We ran SevenNet-l3i5 (machine-learned potential) on CSi5 in Cmc2_1 and found that its mean atomic volume is 18.0 Å3/atom.
When AlB3P4 in P-43m (+0.5% uniaxial strain along [111]) is calculated with DFT-PBEsol, the mean atomic volume is 13.7 Å3/atom.
We ran DFT-PBE on MoVTaC2 in R3m and found that its mean atomic volume is 11.6 Å3/atom.
In experiments on unstrained Ba3B2N4 (P212121), the volume is 19.25 Å³/atom (diffraction). We ran DFT-PBEsol on Ba3B2N4 in P2_12_12_1 (+1.6% (001) biaxial strain) and found that its mean atomic volume is 19.0 Å3/atom.
We ran PBE+U on VScGe2O7 in Cmme and found that its mean atomic volume is 10.9 Å3/atom.
Measurements on ZrBaO3 (Pm-3m) find a volume of 14.73 Å³/atom (diffraction). When cubic ZrBaO3 in Pm-3m is calculated with DFT-r2SCAN, the mean atomic volume is 15.0 Å3/atom.
We ran DFT-PBEsol on ordered Hf0.5Ti0.5Si in P2_1/m (+1.6% (001) biaxial strain) and found that its mean atomic volume is 16.0 Å3/atom.
When Ti11MgSi8 in P4/m (+0.8% (001) biaxial strain) is calculated with PET-MAD-S 1.6 (machine-learned potential), the mean atomic volume is 15.5 Å3/atom.
When ordered Hf0.25Zr0.25Ti0.5Si2 in Cm (under 6 GPa) is calculated with DFT-PBE, the mean atomic volume is 14.8 Å3/atom.
When AgAu in R-3m (relaxed from the CuPt structure type) is calculated with DFT-PBE, the mean atomic volume is 17.8 Å3/atom.
When PbGeMo2Te6 in R3 (+2% (0001) biaxial strain) is calculated with rev-vdW-DF2, the mean atomic volume is 30.2 Å3/atom.
When ReRu in P3m1 is calculated with DFT-PBEsol, the mean atomic volume is 13.9 Å3/atom.
We ran r²SCAN+D3(BJ) on Ga2NP in P3m1 and found that its mean atomic volume is 14.6 Å3/atom.
We ran MACE-MPA-0 (machine-learned potential) on ordered Al0.5Ga1.5NSb in Cm and found that its mean atomic volume is 19.1 Å3/atom.
We ran DFT-PBE on GeZrSi2O8 in Amm2 (under 1.5 GPa) and found that its mean atomic volume is 10.5 Å3/atom.
We ran DFT-PBEsol on Nb2Ta2HfC5 in P-1 (C2/m ordered phase) and found that its mean atomic volume is 11.2 Å3/atom.
When Al3GaIn2As6 in Cm is calculated with DFT-PBE, the mean atomic volume is 25.4 Å3/atom.
When Ti3NbHf2C6 in C2/m (-2.4% (001) biaxial strain) is calculated with DFT-r2SCAN, the mean atomic volume is 10.7 Å3/atom.
As measured, GeHfO4 (I41/a) has a volume of 10.34 Å³/atom (diffraction). We ran DFT (LDA) on GeHfO4 in Cmmm and found that its mean atomic volume is 10.8 Å3/atom.
We ran DFT-PBEsol on Ta2NbV3N6 in P-6 (+3% biaxial strain in the (0001) plane) and found that its mean atomic volume is 10.8 Å3/atom.
Experiment gives C (Fd-3m) a volume of 5.67 Å³/atom (323 K, diffraction). We ran SCAN on cubic diamond (C) and found that its mean atomic volume is 5.6 Å3/atom.
When NbMoS4 in P-6m2 is calculated with PBE+D3(BJ), the mean atomic volume is 17.9 Å3/atom.
When ReMo3S8 in Imm2 is calculated with PBE+D3(BJ), the mean atomic volume is 17.2 Å3/atom.
We ran DFT-PBEsol on ordered In0.5Al0.5Sb in P-4m2 (-0.75% (001) biaxial strain) and found that its mean atomic volume is 31.3 Å3/atom.